DFT results

* HfNbC2 (P4/mmm): r2SCAN V/N 11.8 Å3/atom
* trigonal Ba3Fe3Ge2TaO14 (#150): HSE06 V/N 15.0 Å3/atom
* CrP3O9 (P-6c2): r²SCAN+U V/N 13.6 Å3/atom [expt.: CrP3O9 (Cc): volume 11.86 Å³/atom (293 K, diffraction)]
* tetragonal WBiSrKO6 (#134): r2SCAN V/N 14.7 Å3/atom
* monoclinic tantalum carbide (Ta6C5) (#12): r2SCAN V/N 12.0 Å3/atom
* trigonal MgSr2BaSi2O8 (#164): r²SCAN+rVV10 V/N 12.9 Å3/atom
* orthorhombic indium tantalum oxide (InTaO4) (#63): r2SCAN V/N 14.8 Å3/atom [expt.: InTaO4 (P2/c): volume 11.98 Å³/atom (diffraction)]
* trigonal TlIn11P12F72 (#164): r2SCAN V/N 15.0 Å3/atom
* double perovskite WNiCa2O6: r²SCAN+U+rVV10 V/N 11.4 Å3/atom [expt.: volume 11.50 Å³/atom (diffraction)]
* cubic Ho3Ni6Ga2 intermetallic (#229): r2SCAN V/N 15.4 Å3/atom
* rhombohedral indium selenide (InSe) (#160): HSE06+D3 V/N 28.1 Å3/atom
* triclinic Ti3Zr12AuPb16O48 (#1): r2SCAN V/N 14.2 Å3/atom
* rhombohedral rubidium uranium iodide (RbUI6) (#148): r²SCAN+rVV10 V/N 43.8 Å3/atom
* Y16WMo15O48 (P-1): r²SCAN+U V/N 12.4 Å3/atom
* monoclinic hafnium sulfide (Hf2S3) (#12): r²SCAN+rVV10 V/N 19.5 Å3/atom
* SrNiSn3 (I4mm): r2SCAN V/N 24.5 Å3/atom [expt.: volume 24.44 Å³/atom (diffraction)]